Computed values

Within DFT-PBE, the (11-20) surface of ScAlN2 (P3m1) (10.0 Å film) is found to have a theoretical bandgap of 2.35 eV.
In the lab, CdTe (F-43m) shows a volume of 34.01 Å³/atom (diffraction). zinc-blende CdTe (F-43m) was studied in PBE+D3(BJ), where its atomic volume equals 35.2 Å^3/atom.